Computed values

cubic CdF₆MgRb₂ [Fm3̄m] | HLE16 | average electronic part of the relative permittivity: 1.897 | long-wavelength index of refraction (isotropic average): 1.377 | Δn (ne − no): 0.000
monoclinic SnO₂ (tin dioxide) [P2₁/c] | r²SCAN (remark: doubtful) | average electronic part of the relative permittivity: 4.210 | long-wavelength index of refraction (isotropic average): 2.052 [lab value: SnO2 (P42/mnm): refractive index = 1.997 (at 589 nm); SnO2 (rutile, P42/mnm): electronic permittivity = 3.92 (low temperature)]
BaRhO6Br [P312] | GGA-PBEsol (remark: doubtful) | average electronic part of the relative permittivity: 12.47 | long-wavelength index of refraction (isotropic average): 3.532
argutite (germanium dioxide) | LDA | average electronic part of the relative permittivity: 4.433 | long-wavelength index of refraction (isotropic average): 2.105 [lab value: electronic permittivity = 4.1 (in the basal plane), refractive index = 2.05 (tetragonal, rutile)]
tetragonal Ba₂GaNbO₆ [P4/mmm] | GGA-PBEsol (remark: doubtful) | average electronic part of the relative permittivity: 5.513 | long-wavelength index of refraction (isotropic average): 2.348
hexagonal As₄N₃NaO₆ [P6/mmm] | SOGGA | average electronic part of the relative permittivity: 3.594 | onset of the high-absorption region (α ≥ 10/μm): 3.863 eV | spectral reflectance at 589 nm: 13.19 % | refractive index at a wavelength of 589 nm: 2.141 | optical constant k at λ = 589 nm: 0.000 | refractive index at a wavelength of 193 nm: 2.148
tetragonal KNaPo [P4/nmm] | GGA-PBEsol (remark: doubtful) | average electronic part of the relative permittivity: 5.215 | long-wavelength index of refraction (isotropic average): 2.284
monoclinic Ge₂N₈Si₃Sn [Cc] | GAM | average electronic part of the relative permittivity: 4.611 | long-wavelength index of refraction (isotropic average): 2.147
cubic BaTiO3 [Pm-3m] | PBEsol+U | average electronic part of the relative permittivity: 6.284 | long-wavelength index of refraction (isotropic average): 2.507 | Δn (ne − no): 0.000 [lab value: refractive index = 2.43 (cubic perovskite, visible light, above 120 C); BaTiO3 (P4mm): size of the birefringence = 0.097 (single crystal, at 450 nm); BaTiO3 (tetragonal perovskite, P4mm): electronic permittivity = 5.3 (single crystal, ellipsometry)]
rhombohedral Al₅As₇GaIn [R3m] | GGA-PBEsol (remark: doubtful) | average electronic part of the relative permittivity: 10.72 | long-wavelength index of refraction (isotropic average): 3.274
tetragonal AsMgOY [P4/nmm] | GGA-PBEsol (remark: doubtful) | average electronic part of the relative permittivity: 8.902 | long-wavelength index of refraction (isotropic average): 2.984
hexagonal BrCsF₂ [P6₃/mmc] | GGA-PBEsol | average electronic part of the relative permittivity: 2.204 | long-wavelength index of refraction (isotropic average): 1.485 | Δn (ne − no): 0.181
orthorhombic CdF₄H₂ [Fddd] | EV93 | average electronic part of the relative permittivity: 2.190 | long-wavelength index of refraction (isotropic average): 1.480
Na2Ta2Se3S [P3m1] | GGA-PBEsol (remark: doubtful) | average electronic part of the relative permittivity: 11.73 | long-wavelength index of refraction (isotropic average): 3.425
monoclinic Au₂Se₃Si [Cc] | AK13 | average electronic part of the relative permittivity: 9.189 | long-wavelength index of refraction (isotropic average): 3.031
rhombohedral CdGaInO₄ [R3m] | GGA-PBEsol (remark: doubtful) | average electronic part of the relative permittivity: 5.368 | long-wavelength index of refraction (isotropic average): 2.317
CdBe2S2Se [R3m] | GGA-PBEsol (remark: doubtful) | average electronic part of the relative permittivity: 6.467 | long-wavelength index of refraction (isotropic average): 2.543
tetragonal SeTe₂Zn₃ [I4̄m2] | GGA-PBEsol (remark: doubtful) | average electronic part of the relative permittivity: 8.772 | long-wavelength index of refraction (isotropic average): 2.962
Cu3NO3Se [R3c] | GGA-PBEsol (remark: doubtful) | average electronic part of the relative permittivity: 8.230 | long-wavelength index of refraction (isotropic average): 2.869